Calculated properties

| formula | space group | system | expt. | theory | remark | result |
|---|---|---|---|---|---|---|
| wolframite-type NiMoO4 | P2/c | - | band gap 1.7 eV (polycrystal, 295 K, optical reflectance edge); NiMoO4 (C2/m): ordered moment 1.62 μB (for Ni, 1.5 K, neutron powder diffraction) | HSE | not the ground state | computed largest gap near E_F 3.105 eV; computed HOMO-LUMO gap 3.105 eV; maximum atom-resolved spin moment 1.746 μ_B |
| ordered AlP0.8Sb0.2 | Cm | - | - | EV93 | - | directional harmonic mean hole mass ⟨1/m_h*⟩⁻¹ 0.367 m_e |
| Al6Cu5Rh | Cmmm | (010) surface, d_slab = 12.6 Å | - | GGA-PBEsol | - | N(E) within ~0.2 eV of E_F 0.254 states/eV per atom |
| BiRu2O6 | P-31m | (11-20) surface, d_slab = 7.8 Å | - | BLYP | - | N(E) within ~0.2 eV of E_F 0.816 states/eV per atom |
| Mn2Co21B6 | Fm-3m | C substituting for B, 1 in 6 | - | HSE | doubtful: it includes the strain energy of another functional's geometry | substitution energy E_sub 1.00 eV |
| MoVO5 | P4/n | - | a = 6.608, c = 4.265 Å | GGA-PBEsol | - | lattice parameter a 6.576 Å |
| Ga3Au4CaSr2 | P-4m2 | Ca_i^{×}, supercell size: 30 atoms, reference: pure elements | - | SevenNet-l3i5 (machine-learned potential) | - | energy of formation 0.54 eV |
| Ti2Ga3AlO10 | Cm | - | - | r²SCAN | - | mean atomic volume 10.9 Å³ per atom |